Calculated properties

Ag2Au2TeSe [Amm2] was studied in SevenNet-0 (machine-learned potential), where its E_f equals -0.02 eV atom⁻¹.
Ti₂Ta₂Si₃Ge [Pmm2, #25] (+3.6% (001) biaxial strain, out-of-plane dimension fixed) was studied in MACE-MPA-0 (machine-learned potential), where its strain energy Es equals 40.99 meV/atom and its average in-plane stress (tensile positive) equals 10.77 GPa.
Within PBE, spinel Y₂CdSe₄ (remark: without LO-TO splitting) is found to have a top zone-centre optical mode of 223 cm^-1.
Li2AgGe [R-3m] (at 6 GPa) was studied in PBE, where its a-axis lattice constant equals 4.344 Å, its c-axis length equals 41.73 Å, its density equals 5.679 g/cm^3, its avg. NN distance rNN equals 2.567 Å, its min. Li–1NN distance equals 2.555 Å and its longest Li–neighbour distance in the first coordination sphere equals 3.167 Å. Experimentally, Li2AgGe (R-3m) at ambient pressure has a = 4.442, c = 42.71 Å (150 K, diffraction).